Computed values

With HSE06, we obtain for K<sub>2</sub>ZnO<sub>2</sub> (space group I4/mmm) a calculated smallest direct gap of 3.491 eV.
With r2SCAN, we obtain for CsAcSe<sub>2</sub> (space group P6<sub>3</sub>/mmc) a formation energy of -2.11 eV/atom.
With BEEF-vdW, we obtain for magnesium molybdate (space group P2<sub>1</sub>/c) (remark: doubtful) a hole mass (harmonic mean over directions) of 3.837 m_e.
Calculations on MgScHf (space group P4/nmm) with HSE06 yield a volume of 23.3 Å³/atom.
With r2SCAN, we obtain for fergusonite lanthanum niobate (space group C2/c) ((001) in-plane biaxial strain of +1.2%) a lattice constant a of 7.498 Å, a lattice constant b of 11.71 Å, a lattice constant c of 5.301 Å, a density of 5.779 g/cm³, a mean distance to the nearest neighbour of 1.971 Å and a shortest distance from Nb to its first shell of neighbours of 1.855 Å. In experiments on LaNbO4 (C2/c), a = 7.358, b = 11.538, c = 5.213 Å (single crystal, single-crystal X-ray diffraction, on the paper's own axes). In experiments on unstrained LaNbO4 (monoclinic, C2/c), the density is 5.906 g/cm³ (powder, X-ray density, XRD unit cell).
Calculations on HfSnS2Se2 (space group Cm) (-3% uniaxial strain along [001]) with GAM yield a density of states within about 0.2 eV of the Fermi level of 0.085 states/eV per atom.
Calculations on Be<sub>2</sub>STe (space group I-42d) ((001) in-plane biaxial strain of +1.2%) with r2SCAN yield a lowest optical phonon at the zone centre (negative if imaginary) of 126.7 cm⁻¹, a mean electronic relative permittivity of 6.142, a long-wavelength refractive index (mean over directions) of 2.478 and a birefringence (extraordinary less ordinary index) of -0.011.
With r2SCAN, we obtain for ZrNbN<sub>2</sub> (space group Pmma) a formation energy of -1.56 eV/atom.